DFT results

Within r²SCAN, SrBe2Ge2 in P4/nmm, #129 is found to have a net magnetization of 0.00 μ_B/atom.

Ba2InGaO5 in Imma was studied in r²SCAN, where its ratio of the largest to the smallest principal lattice thermal conductivity at 300 K calculated with r2SCAN equals 1.9, its r2SCAN phonon thermal conductivity κph in the direction of poorest heat conduction at 300 K equals 1.28 W m-1 K-1, its mean phonon Γ/ω (r2SCAN, 300 K) equals 5.3 %, its max. principal κL (300 K, BTE, r2SCAN) equals 2.43 W m-1 K-1, its phonon MFP at 50% of cumulative κL at 300 K from the Boltzmann transport equation with r2SCAN equals 2.6 nm and its isotope-pure κph at T = 300 K, averaged over directions (BTE, r2SCAN) equals 1.73 W m-1 K-1.

Within r²SCAN, SrCoO2 in Fmmm, #69 (remark: the magnetic order is undecided) is found to have a net magnetization of 0.00 μ_B/atom.

GaGeVO6 in C2, #5 was studied in DD-r2SCANH with spin-orbit coupling, where its calculated band-gap energy equals 7.04 eV.

K3Au3As2 in R-3m, #166 was studied in an optimally tuned hybrid with spin-orbit coupling, where its calculated band-gap energy equals 1.25 eV.

Mn5Si3-type Y5Si3 was studied in r2SCAN+rVV10, where its calculated band-gap energy equals 0.00 eV. In the lab, it shows a band gap of 0 eV (a metal, no gap).

Within an optimally tuned hybrid with spin-orbit coupling, TeO2 in Fdd2, #43 is found to have a calculated band-gap energy of 4.87 eV. In the lab, TeO2 (P43212) shows a band gap of 3.69 eV (powder, 295 K, diffuse reflectance).

LiGaS2 in I-42d, #122 (window: 120 400) was studied in PBEsol, where its dominant Raman peak position (120–400 cm⁻¹ window) equals 279 cm^-1, its differential Raman cross-section per unit volume of the most intense peak between 120 and 400 cm⁻¹ equals 621.0 10⁻⁹ per cm and steradian, its combined scattering efficiency of all Raman peaks from 120 to 400 cm⁻¹ (longitudinal optical phonons omitted) equals 1146.8 10⁻⁹ per cm and steradian, its peak area of the strongest Raman mode in the 120–400 cm⁻¹ region normalized to the area of the entire spectrum equals 52 % and its maximum zone-center phonon frequency without the nonanalytic correction equals 381 cm^-1.

Within r²SCAN, BaAgH3 in Pm-3m, #221 is found to have a density ρ of 5.95 g/cc, an energy relative to competing phases of 39 meV per atom, a crystal binding energy relative to isolated atoms of 2.73 eV/atom and an electronic density of states at the Fermi level N(EF) of 0.04 per eV per atom.

LiSn2Se3 in Cmcm, #63 was studied in linear response in r2SCAN, where its λep equals 1.13.

Within r2SCAN+rVV10, SrMgSbAs in Imm2, #44 is found to have a density ρ of 4.75 g/cc, an energy relative to competing phases of 53 meV per atom, a crystal binding energy relative to isolated atoms of 3.38 eV/atom and an electronic density of states at the Fermi level N(EF) of 0.05 per eV per atom.

Within r²SCAN, CaNiZnSi2 in I-4m2, #119 is found to have a formation energy from the elements of -0.49 eV/atom.

Within r2SCAN+rVV10, InAlTe2 in I4/mcm, #140 is found to have a volume of 30.3 Å^3/atom.

Within r2SCAN+rVV10, Cu2MgGeSe4 in I-4, #82 is found to have a volume of 22.3 Å^3/atom.

HfZn3 in Pm-3m, #221 was studied in r2SCAN+rVV10, where its electric field gradient Vzz at the Zn site equals 4.86 10²¹ V/m², its asymmetry parameter of the electric field gradient at the zinc site equals 0.00, its highest ⁶⁷Zn NQR transition frequency ν_NQR equals 4.30 MHz and its quadrupole coupling constant of ⁶⁷Zn equals 14.34 MHz.

Tm4RuHg2Tl in P4/mmm, #123 (element: Ru) was studied in PBEsol, harmonic, where its lowest Γ-point optical phonon frequency (PBEsol, negative if imaginary) equals -12 cm^-1, its PBEsol wavenumber of the highest mode at q = 0 with no LO-TO correction equals 144 cm^-1, its PBEsol frequency of the softest cell-doubling mode (negative values denote imaginary modes) equals 11 cm^-1, its largest imaginary phonon frequency from PBEsol (shown as negative, 0 if none) equals -12 cm^-1 and its PBEsol highest phonon frequency ω_max equals 156 cm^-1.

BaBi7Te2 in R-3m was studied in r2SCAN+rVV10, where its density ρ equals 8.65 g/cc, its energy relative to competing phases equals 139 meV per atom, its crystal binding energy relative to isolated atoms equals 2.84 eV/atom and its electronic density of states at the Fermi level N(EF) equals 0.54 per eV per atom.

LaOsPtSi2 in I-4m2, #119 was studied in r2SCAN+rVV10, where its volume equals 17.7 Å^3/atom.

BaTaNbO6 in P2/m, #10 was studied in r²SCAN, where its volume equals 13.9 Å^3/atom.

Within r²SCAN, WN in Pm-3m, #221 is found to have a volume of 11.5 Å^3/atom. Experiment gives WN (P-6m2) a volume of 10.23 Å³/atom (diffraction).

K5CdAs2 in P-3m1, #164 was studied in r2SCAN+rVV10, from the optical spectrum, where its ωp,intra equals 1.56 eV.

Within r2SCAN+rVV10, LiBaLuO3 in Cmcm, #63 is found to have a volume of 13.9 Å^3/atom.

Within r²SCAN, Li2IrTl in F-43m, #216 is found to have a formation energy from the elements of -0.12 eV/atom.

NbSe2Br2 in C2/m, #12 was studied in r2SCAN+D4, where its calculated band-gap energy equals 1.14 eV.